DFT results

Task: estimate the PET-OMAD-S (machine-learned potential) result for TiMoN2 in #187 (remark: without LO-TO splitting).
Answer: ω_max(Γ) 605 1/cm

Q: What does DFT (LDA) give for SnPbSeTe in Cm (remark: doubtful: the gap is so narrow that the bands may be crossed or inverted)?
A: The theoretical VBM–CBM gap is 0.04 eV.

Task: estimate the r2SCAN+D3(BJ) result for WTe2 in #31 (-1% uniaxial strain parallel to [010]).
Answer: cell volume per atom 25.9 A^3/atom

Q: What does DFT (LDA) give for AlIn3O6 in R32 (R3 order with 38% unlike pairs)?
A: The configurational energy relative to the ordered R3 structure containing 50% unlike pairs is 4.490 meV/atom.

Q: What does HSEsol give for In3GaS4 in #121 (remark: doubtful: the step to a band edge, which was taken from another method's bands, may not hold here)?
A: The theoretical VBM–CBM gap is 0.00 eV.

Q: What does PET-OMat-S+D3(BJ) (machine-learned potential) give for a freestanding sheet of Pt3SeS5 (under an in-plane biaxial strain of +2.25%)?
A: The energy difference ΔE with respect to the unstrained lattice is 11.38 meV/atom and the mean in-plane stress (σ_xx + σ_yy)/2 (negative in compression) is 2.111 N/m.

Task: estimate the DFT (LDA) result for WC-type HfN.
Answer: cell volume per atom 11.4 A^3/atom
Experimentally, HfN (Fm-3m) has a volume of 11.53 Å³/atom (diffraction).

Task: estimate the RPBE result for GaAlNAs in #187.
Answer: cell volume per atom 17.6 A^3/atom

Task: estimate the DFT-PBE result for HfReS2Te2 in Imm2 (+2% biaxial strain in the (001) plane).
Answer: lattice parameter along the a axis 7.030 Å, unit-cell parameter b 8.320 Å, unit cell dimension c 10.45 Å, mass per unit volume 7.433 g cm⁻³, average distance from each atom to its closest neighbor 2.550 Å and shortest Hf–neighbor distance in the first coordination shell 2.439 Å

Q: What does DFT (LDA) give for Ge2Zn2SeTe3 in P4/mmm?
A: The cell volume per atom is 22.8 A^3/atom.

Task: estimate the DFT-PBEsol result for TiVC2 in Fd-3m (remark: doubtful: it includes the strain energy of another functional's geometry).
Answer: E_f -0.72 eV per atom

Q: What does DFT-PBE give for Hg3Cd in #194 (fixed Ag3Cd cell) (remark: doubtful)?
A: The D(E) averaged from about 0.2 eV below to about 0.2 eV above E_F is 0.273 states/eV per atom.

Q: What does GW (G0W0 from PBE) give for cubic CaF2 ((111) in-plane biaxial strain of +1%)?
A: The theoretical VBM–CBM gap is 10.87 eV.
Experimentally, unstrained CaF2 (Fm-3m) has a band gap of 12.0 eV.

Q: What does DFT-PBE give for a sheet of CoBr2?
A: The ionization energy is 5.80 eV.

Task: estimate the BLYP result for BaTi2ZrO6 in #155 (under 6 GPa).
Answer: D(E) averaged from about 0.2 eV below to about 0.2 eV above E_F 0.491 states/eV per atom, spin polarization around the Fermi energy 46.65 % and maximum local spin moment 0.609 Bohr magnetons

Q: What does DFT-PBEsol give for In2AlSbAs2 in #156 (+1.6% biaxial strain in (0001), no Poisson relaxation) (remark: without LO-TO splitting)?
A: The ω_max(Γ) is 333 1/cm.

Task: estimate the hybrid DFT (HSE06) result for Al3PAsSb in Cm (on the lattice of Ga3PAsSb).
Answer: theoretical VBM–CBM gap 1.49 eV

Task: estimate the DFT-PBEsol result for Sr2FeO3Cl in P4/nmm (+3% uniaxial strain along [110], other dimensions held).
Answer: total magnetic moment per atom 0.62 μ_B/atom

Task: estimate the DFT (r2SCAN) result for Ba3Si6N2O12 in #147 (-2% uniaxial strain parallel to [1-100]).
Answer: m_e* 0.51 mₑ

Task: estimate the GW (G0W0 from LDA) result for zinc-blende InP in F-43m (-2.25% uniaxial strain along [110], other dimensions held).
Answer: theoretical VBM–CBM gap 1.26 eV
In the lab, unstrained InP (F-43m) shows a band gap of 1.35 eV (300 K).

Task: estimate the DFT (r2SCAN) result for TaNb4VN6 in #174 (ε = +2% along [1-100], all other strain components zero).
Answer: D(E) averaged from about 0.4 eV below to about 0.4 eV above E_F 0.197 states/eV per atom, energy difference ΔE with respect to the unstrained lattice 6.553 meV/atom and σ (uniaxial, tension positive) 9.751 GPa

Task: estimate the SevenNet-l3i5 (machine-learned potential) result for Si2As2O in #36.
Answer: arithmetic mean of the Voigt and Reuss shear moduli 23.38 GPa, Hill-averaged Young's modulus 55.71 GPa, Voigt-Reuss-Hill Poisson ratio ν_VRH 0.192, polycrystalline longitudinal elastic wave velocity v_l 4.090 km s⁻¹, isotropic aggregate V_S 2.527 km s⁻¹ and Debye temperature (elastic) 305.0 K

Task: estimate the LDA+SOC result for β-AuCd (+2.4% biaxial strain in (001), no Poisson relaxation).
Answer: D(E) averaged from about 0.2 eV below to about 0.2 eV above E_F 0.250 states/eV per atom and avg. Fermi velocity v_F 14.63 10⁵ m/s

Task: estimate the DFT-PBE result for CdHgSe2 in P3m1 (+0.75% uniaxial strain along [1-100]).
Answer: lowest Γ-point phonon frequency excluding acoustic modes (imaginary reported as negative) 27.92 1/cm